At the LDA level, monoclinic Li5AuCl6 (space group C2/m) shows a mass density of 3.651 g/cc, an average nearest-neighbor distance of 2.383 Å, a unit-cell edge length a of 18.61 Å, a b-axis lattice constant of 3.553 Å, a c-axis lattice parameter of 6.297 Å and an angle between the a and c axes of the conventional cell of 103.9 degrees.
At the MACE-MPA-0 (machine-learned potential) level, rhombohedral Sn5C3Ge2 (space group R3m) shows a formation energy from the elements of 0.4 eV atom⁻¹.
According to MACE-MPA-0 (machine-learned potential), orthorhombic RuTaO4 (space group Cmmm) has a G_VRH of 62.00 GPa and a polycrystalline Young's modulus (Hill) of 168.6 GPa.
According to r2SCAN, tetragonal Ge5Sn (space group I-4m2) has a mass density of 5.381 g/cc, an average nearest-neighbor distance of 2.505 Å, a unit-cell edge length a of 4.119 Å, a c-axis lattice parameter of 17.53 Å and an average distance from the Sn site to its 4 nearest neighbors of 2.609 Å.
According to HSE06, a 2D sheet of Mo3S4Se2 (remark: doubtful) has an electron affinity χ of 3.8 eV.
At the LDA level, Ga3Al3N4As2 (space group Cm) (remark: doubtful: it includes the strain energy of another functional's geometry) shows a formation energy from the elements of -0.6 eV atom⁻¹.
At the PBEsol level, cubic FeNi (space group Pm-3m) (on the lattice of FePd) shows a total magnetic moment per atom of 1.8 μB per atom. In the lab, unstrained Fe0.5Ni0.5 (alloy, Fm-3m) shows a saturation moment per atom of 1.65 μB (magnetisation).
According to PBEsol, Sc2GaN3 (space group P-3m1) (remark: without LO-TO splitting) has a highest Γ-point phonon frequency of 650 cm⁻¹.